Simulation summary

Compound, Space group, observed, Theory, Remark, Formation energy [eV/atom]
CuAl2-type NiZr₂, -, formation enthalpy -93.5 kJ/mol (by direct synthesis calorimetry), PBEsol, -, -0.35
C₂CuGaHf₄, "P6̄m2, hexagonal", -, r2SCAN, -, -0.69
Ca₃Cu₂, "P3̄m1, trigonal", -, r2SCAN+SOC, -, 0.03
CuGeLa, "P6̄m2, hexagonal", -, r2SCAN+SOC, -, -0.72
AlPt₆Ta, "P4/mmm, tetragonal", -, r2SCAN, -, -0.76
Zr6CuP2, P-62m, -, MS2, doubtful: it includes the strain energy of another functional's geometry, -0.78
O₆Ru₂Sr, "P3̄1m, trigonal", -, r2SCAN, -, -1.58
La₂P₂PdPt, "P6̄m2, hexagonal", -, MS2, -, -1.32
HfMnPtRh, "F4̄3m, cubic", -, LDA, -, -0.50
NaIrS2, P-3m1, -, LDA, doubtful: it includes the strain energy of another functional's geometry, -0.83
Ba₂O₅Sc₂, "C2/m, monoclinic", -, r2SCAN, -, -3.38
CdInTi₁₀, "C2/m, monoclinic", -, PET-OMat-S (machine-learned potential), -, -0.04
Ge₃PbTi₈, "Imm2, orthorhombic", -, r2SCAN, -, -0.47
HfMoSn, "I4mm, tetragonal", -, PBEsol, -, -0.21
AlGeN₂Ti₄, "P6̄m2, hexagonal", -, PBEsol, -, -1.33
ordered In₀.₈Ga₀.₂As, "I4̄, tetragonal", -, PBEsol, -, -0.22
IrO₅W, "Amm2, orthorhombic", -, r2SCAN, -, -1.50
ordered Cd₀.₅Hg₀.₅S₀.₅Te₀.₅, "R3m, rhombohedral", -, r2SCAN, -, -0.42
BaCaPdSr₂, "P4/mmm, tetragonal", -, MS2, doubtful: it includes the strain energy of another functional's geometry, -0.21
ordered Ta₂.₅Nb₀.₅Si, "P4̄m2, tetragonal", -, HSE06, -, -0.35
LaScSi₂, "Amm2, orthorhombic", -, TM, -, -0.78
Cu₂SbSn, "R3̄m, rhombohedral", -, PBEsol, -, 0.16
Cs2SrH4, I4/mmm, -, OFR2, -, -0.39
BBiIn₄P₄, "Imm2, orthorhombic", -, LDA, -, 0.08
Mg₂O₄Zr, "C2/m, monoclinic", -, TM, -, -3.02
La3Se2SF3, R32, -, PET-MAD-S 1.6+D3(BJ) (machine-learned potential), -, -3.41
Na2SrSiO4, I-42m, -, PBEsol, -, -2.50
Al₃Cu₂PtZr₃, "P6̄2m, hexagonal", -, MACE-MPA-0 (machine-learned potential), -, -0.65
BaMoO₄ (barium molybdate), "P2₁/m, monoclinic", "BaMoO4 (I41/a): formation enthalpy -1547 kJ/mol (powder, 298.15 K, solution calorimetry)", PBEsol, -, -2.55
CuGe₂La₂Pd, "P6̄m2, hexagonal", -, HSE06, -, -0.92
AgPd₃Zr₂, "P4mm, tetragonal", -, LDA, -, -0.66
CaPdSiN, P4/nmm, -, HSE06, -, -1.01